First-principles data

At the DD-r2SCANH with spin-orbit coupling level, Pb$_{5}$Re$_{2}$O$_{12}$ (P$\bar{1}$, no. 2) shows an excess of the least direct gap over the band gap by DD-r2SCANH of 0.09 eV.
At the r2SCAN+rVV10 level, KBa$_{4}$Bi$_{3}$O (I4/mcm, no. 140) shows a density of 6.06 g/cm³, an energy above competing phases of -35 meV/atom and a cohesive energy of 3.75 eV/atom.
Experimentally, RbI (Fm-3m) has a formation enthalpy of -330 kJ/mol (298 K, thermochemical table). According to r2SCAN+rVV10, rock-salt rubidium iodide (Fm$\bar{3}$m, no. 225) has a formation energy of -1.71 eV per atom.
According to r2SCAN, LuTaO4 (I41/amd) has a formation energy of -3.37 eV per atom.
At the r2SCAN+D4, quasi-harmonic to first order level, ZrTe (P-6m2) shows a mean linear thermal expansion at 300 K by r2SCAN of 8.6 10⁻⁶/K, a mean linear thermal expansion from 300 to 1000 K by r2SCAN of 9.0 10⁻⁶/K and a mean Grüneisen parameter at 300 K by r2SCAN of 1.53.
At the r2SCAN level, HfSb2O6 (P3) shows a density of 6.93 g/cm³, an energy above competing phases of 163 meV/atom and a cohesive energy of 5.27 eV/atom.
At the r2SCAN level, LiDyTi2O6 (R3) shows a static dielectric constant of 40.0.
At the r2SCAN+rVV10 level, α-calcium pentafluoroaluminate shows a lowest optical vibration at Γ of 36 cm⁻¹ and a highest vibration at Γ, with the longitudinal shift of 806 cm⁻¹.